* CaCN₂ (calcium cyanamide) in No. 166, (011̄2) surface: r²SCAN γ_surf 0.49 J/m^2
* lead platinum telluride (PbPtTe) in No. 198: HSE06 with spin-orbit coupling decrease in the HSE06 bandgap on including SOC 0.00 eV
* BeAl₂SiN₄ in No. 121, carriers: electrons: PBEsol, with the gap widened to HSE06's ε∞ (scissor-corrected to the HSE06 gap) 4.1, static relative permittivity εr with the bandgap opened to match HSE06 8.5
* magnesium aluminum germanide (MgAl₂Ge₂) in No. 164, (101̄2) surface: r²SCAN γ_surf 0.71 J/m^2
* gallium chromium oxide (GaCrO₃) in No. 155: HSE calculated E_gap 4.79 eV
* zirconium titanium vanadium oxide (Zr₇TiV₁₆O₅₆) in No. 148: r²SCAN magnetic moment 0.00 μB/atom
* SiAs₂Te₄ in No. 166, (0001) surface: r2SCAN+rVV10 E_vac − E_VBM 4.54 eV
* Cs₂SbF₅ in No. 63: r2SCAN+rVV10 magnetic moment 0.00 μB/atom
* hafnium titanium nitride (Hf₃TiN) in No. 12, dilute Nb solute: r²SCAN solution energy of Nb relative to its pure element 0.13 eV, Nb solution enthalpy at saturation 0.13 eV, misfit volume of Nb -3.3 Å^3
* gupeiite (triiron silicide): r²SCAN magnetic moment 1.64 μB/atom; vs measured: saturation moment per atom 1.2 μB (saturation magnetization)
* copper manganese gallium sulfide (CuMnGaS₃) in No. 20: r2SCAN+rVV10 DOS effective mass of electrons mde 0.55 m_e, hole density-of-states effective mass 2.19 m_e, minimum energy separation to the next conduction band for states near the CBM 0.16 eV, electron effective mass in the lightest direction 0.52 m_e, heaviest principal electron mass 1.11 m_e, absolute CBM offset between spin channels 0.00 eV
* HfCoGa intermetallic in No. 189, (112̄1) surface: r²SCAN γ_surf 2.01 J/m^2
* AcTe₂S in No. 63: r²SCAN shear modulus 21 GPa, elastic modulus (E) 53 GPa
* Er2Hf2O7 in Fd-3m: HSE (remark: without spin-orbit coupling) smallest vertical energy difference, up to 5 eV, between the electron band and the next band near the conduction band edge in HSE06 2.34 eV
* nickel zinc boride (Ni₂ZnB) in No. 12: r²SCAN bulk modulus K 193 GPa
* TlSbP2S6 in P21: r2SCAN+rVV10 bulk modulus K 22 GPa
* Zn16SnSi7O40 in Cm: r²SCAN magnetic moment 0.00 μB/atom
* Ti₄C₃N in No. 166, (011̄8) surface: RPBE (remark: on (01−18), next to C and Ti) Ea(N₂(g) dissociative adsorption, RPBE) 2.33 eV, RPBE dissociative adsorption energy of N₂ (adjacent fragments) 0.40 eV, RPBE energy of the N₂ dissociation transition state relative to the gas-phase molecule and clean surface 2.33 eV
* Li₅GaGe₂O₈ in No. 9: r²SCAN magnetic moment 0.00 μB/atom
* Lu₂RhHg intermetallic in No. 123, (001) surface: r²SCAN γ_surf 1.18 J/m^2
* Cu₂GeTe₃ (copper germanium telluride) in No. 44, compare: mixture: GGA-PBEsol PBEsol equilibrium volume 26.17 Å3/atom, E_form at the PBEsol level -0.051 eV per atom; vs measured: Cu2GeTe3 (phase not stated): formation enthalpy -92 kJ/mol (298 K, EMF)
* Ti4TaV in C2/m, (001) surface: r²SCAN γ_surf 2.25 J/m^2
* TaO₂ (tantalum dioxide) in No. 88: r²SCAN mean atomic volume 11.7 Å3/atom
* LuScO₃ (lutetium scandate) in No. 73: r2SCAN+rVV10 shear modulus 80 GPa, elastic modulus (E) 208 GPa
* strontium nickel silicide (Sr₂NiSi) in No. 38: r²SCAN calculated E_gap 0.00 eV
* Mn16SnSi15O48 in P1: r2SCAN+U shear modulus 48 GPa, elastic modulus (E) 123 GPa
* defect chalcopyrite cadmium aluminum selenide in No. 82: DD-r2SCANH with spin-orbit coupling calculated E_gap 3.54 eV; vs measured: band gap 3.07 eV (single crystal, 85 K, transmittance and reflectance)
* kesterite-type CZTS: r²SCAN electronic part of the relative permittivity at the r²SCAN level 9.20; vs measured: electronic permittivity 7.2 (room-temperature ellipsometry)
* strontium hafnium oxide (Sr₂HfO₄) in No. 138, Tl_Sr center: r2SCAN, against HSE06's band edges donor depth below Ec 3.39 eV, acceptor charge transition level referenced to the VBM 2.02 eV, depth of the defect's deepest level from the nearer band edge 2.02 eV, defect PL peak position 2.29 eV, classical capture barrier 1.07 eV
* tin selenide (Sn₃Se₄) in No. 166: r2SCAN+rVV10 mass density 6.03 g/cm^3, formation energy with respect to competing phases 39 meV/atom, energy of cohesion 3.45 eV per atom, total density of states (TDOS) at EF 0.35 per eV per atom
* γ-copper(I) iodide in No. 216: r2SCAN+rVV10 ΔEf -0.17 eV per atom; vs measured: formation enthalpy -67.8 kJ/mol (marshite, 298 K)
* Ba₃Ag₄Bi₄ intermetallic in No. 71, neutral V_Ba center, Ba-rich: r²SCAN formation energy 3.13 eV